r²SCAN gives TiSrO3 [Imma] an atomic volume of 11.9 Å³ per atom. Experiment gives TiSrO3 (Pm-3m) a volume of 11.85 Å³/atom (diffraction). rVV10 gives PdSe2 [P21/c] a smallest first-neighbour distance of palladium of 2.519 Å and a distance from Pd to its farthest first-shell neighbor of 2.525 Å. r²SCAN gives ZrSiN2O [Cc] a heat of formation of -2.04 eV per atom. BEEF-vdW gives H2Hg2O3 [P-3m1] a frequency of the lowest Γ-point optical mode (negative values denote imaginary frequencies) of -146.8 cm-1. HSE predicts that SnLa2PbO6 [R3] has a heat of formation of -2.41 eV per atom. PBEsol+DMFT predicts that Fe2CdSiP [I4mm] has a maximum PM-phase persistent d-shell moment of 0.275 μ_B, a max. instantaneous d moment of 1.676 μ_B and a m*/m_band of 1.359. GGA-PBEsol gives antifluorite Na2Se [Fm-3m] a Poisson's ratio (Hill) of 0.251, a longitudinal wave velocity of the polycrystalline aggregate of 4.145 km s⁻¹, a transverse elastic wave velocity in the polycrystal of 2.389 km s⁻¹ and a Debye temperature from elastic constants of 267.4 K. r²SCAN gives CdSbO2F [P21/m] (+1% (100) biaxial strain) a calculated E_g^dir of 2.553 eV. GGA-PBEsol predicts that L12 SnNi3 (+0.8% uniaxial deformation along [001]) has a frequency of the lowest Γ-point optical mode (negative values denote imaginary frequencies) of 143.5 cm-1. HSE gives Sn2Co [Fm-3m] (remark: without LO-TO splitting) a top zone-centre optical mode of 195 cm-1. Hartree-Fock predicts that ordered Hf0.5Zr0.5O2 [P-4m2] (under 2.5 GPa pressure) has a calculated E_g^dir of 14.99 eV. HSE predicts that YInO3 [Pnma] has an atomic volume of 12.9 Å³ per atom. In the lab, YInO3 (P63cm) shows a volume of 13.86 Å³/atom (diffraction). HSE gives CuIrSc2 [Fm-3m] (+0.8% (110) biaxial strain) a calculated band gap E_g of 0.00 eV. LDA gives ZnCdCuO3 [P-3m1] (remark: doubtful: it includes the strain energy of another functional's geometry) a heat of formation of -1.11 eV per atom. GGA-PBEsol gives Tl2MgCaBr3Cl3 [P1] a longitudinal wave velocity of the polycrystalline aggregate of 2.908 km s⁻¹, a transverse elastic wave velocity in the polycrystal of 1.496 km s⁻¹ and a Debye temperature from elastic constants of 164.0 K. GGA-PBEsol predicts that NbSrO3 [P4/mbm] has a heat of formation of -2.94 eV per atom.